When Ti2FeIr (Fm-3m) is calculated with PBEsol, the density of states within about 0.4 eV of the Fermi level is 0.682 states/eV per atom, the spin polarisation near the Fermi level is 44.11 %, the largest spin moment on one atom is 1.133 μB, the magnetocrystalline anisotropy (positive for an easy axis) is 0.000 meV/atom, the magnetocrystalline anisotropy per volume (positive for an easy axis) is 0.000 MJ/m³ and the orbital moment of the most magnetic element is 0.007 μB.

When BiSnIn (#156) is calculated with r2SCAN, the density of states within about 0.4 eV of the Fermi level is 0.511 states/eV per atom.

We ran LDA on HgAgPd2 (#123) and found that its density of states within about 0.4 eV of the Fermi level is 0.274 states/eV per atom.

We ran r2SCAN on Co4Fe2AlGa (Pmmn) (2 + 2 superlattice) and found that its density of states within about 0.4 eV of the Fermi level is 0.425 states/eV per atom, its spin polarisation near the Fermi level is -11.95 %, its shear modulus (Hill average) is 113.8 GPa, its Young's modulus (Hill average) is 287.0 GPa, its largest spin moment on one atom is 2.961 μB and its orbital moment of the most magnetic element is 0.038 μB.

When full-Heusler Co2FeSi is calculated with HSE06, the density of states within about 0.4 eV of the Fermi level is 0.111 states/eV per atom, the spin polarisation near the Fermi level is 99.94 % and the largest spin moment on one atom is 3.297 μB. Experiment gives it an ordered moment of 2.6 μB (L2_1 full Heusler, for Fe, 300 K, XMCD at L2).

We ran r2SCAN on MoGeO2 (#166) and found that its density of states within about 0.4 eV of the Fermi level is 0.326 states/eV per atom.

When Ni2MnNb (#139) is calculated with PBEsol, the density of states within about 0.4 eV of the Fermi level is 0.817 states/eV per atom, the spin polarisation near the Fermi level is -16.66 % and the largest spin moment on one atom is 2.069 μB.

We ran r2SCAN on rock-salt zirconium carbide (#225) and found that its density of states within about 0.4 eV of the Fermi level is 0.142 states/eV per atom, its shear modulus (Hill average) is 171.6 GPa, its Young's modulus (Hill average) is 412.6 GPa, its elastic constant C11 is 473.4 GPa, its elastic constant C12 is 109.4 GPa and its elastic constant C44 is 165.0 GPa. As measured, it has a shear modulus of 173 GPa (298 K), a Young's modulus of 390 GPa (293 K), a C11 of 470 GPa (rock salt (B1)), a C12 of 98.7 GPa (cubic, single crystal, 298 K) and a C44 of 159.3 GPa (cubic, single crystal, 298 K).

When Pb2Co3Ba (#191) is calculated with OFR2, the density of states within about 0.4 eV of the Fermi level is 1.281 states/eV per atom.

We ran HSE12s on AlB2-type titanium diboride (#191) and found that its density of states within about 0.4 eV of the Fermi level is 0.116 states/eV per atom.

When Bi2SnNi (#156) is calculated with LDA, the density of states within about 0.4 eV of the Fermi level is 0.633 states/eV per atom.

We ran PBEsol on Ir2TiHf (#51) (2 + 2 superlattice) and found that its density of states within about 0.4 eV of the Fermi level is 0.811 states/eV per atom.

When Ni2AlB2 (Cmmm) is calculated with SCAN, the density of states within about 0.4 eV of the Fermi level is 0.240 states/eV per atom.

When Mo4TaTi (#216) is calculated with TM, the density of states within about 0.4 eV of the Fermi level is 0.771 states/eV per atom.

We ran PBEsol on RhCoCr4 (#51) (2 + 2 superlattice) and found that its density of states within about 0.4 eV of the Fermi level is 0.990 states/eV per atom, its spin polarisation near the Fermi level is 0.25 % and its largest spin moment on one atom is 0.292 μB.

We ran PBEsol on Ti2FeCoNi2GaAl (Pmm2) (1 + 1 superlattice) and found that its density of states within about 0.4 eV of the Fermi level is 0.780 states/eV per atom, its spin polarisation near the Fermi level is 8.74 % and its largest spin moment on one atom is 0.668 μB.

When Bi2AlSr (#123) is calculated with r²SCAN+D4, the density of states within about 0.4 eV of the Fermi level is 0.408 states/eV per atom.

When HfSc2Au (P4/mmm) is calculated with BEEF-vdW, the density of states within about 0.4 eV of the Fermi level is 1.149 states/eV per atom.

We ran r2SCAN on GaPd2Sr (#59) and found that its density of states within about 0.4 eV of the Fermi level is 0.326 states/eV per atom.

We ran HSE06 on cubic tantalum carbide and found that its density of states within about 0.4 eV of the Fermi level is 0.260 states/eV per atom, its shear modulus (Hill average) is 246.8 GPa, its Young's modulus (Hill average) is 600.4 GPa, its elastic constant C11 is 796.1 GPa, its elastic constant C12 is 130.9 GPa and its elastic constant C44 is 201.9 GPa. Measurements on TaC (Fm-3m) find a shear modulus of 220 GPa (B1, 300 K), a Young's modulus of 560 GPa, a C11 of 595 GPa (B1, single crystal, ultrasonics), a C12 of 150 GPa (B1, single crystal, neutron data) and a C44 of 153 GPa (B1, single crystal, ultrasonics).

When MnPtNi6 (P4/mmm) (1 + 1 superlattice) is calculated with OFR2, the density of states within about 0.4 eV of the Fermi level is 1.260 states/eV per atom, the spin polarisation near the Fermi level is -29.86 % and the largest spin moment on one atom is 3.344 μB.

When NbHfMgC (#10) (1 + 1 superlattice) is calculated with r²SCAN+SOC, the density of states within about 0.4 eV of the Fermi level is 0.541 states/eV per atom.

We ran BLYP on Cu2Au (#63) and found that its density of states within about 0.4 eV of the Fermi level is 0.273 states/eV per atom.

When MgNb2C (R-3m) is calculated with PBEsol, the density of states within about 0.4 eV of the Fermi level is 0.581 states/eV per atom and the highest zone-centre vibration of the computed cell is 655.0 cm⁻¹.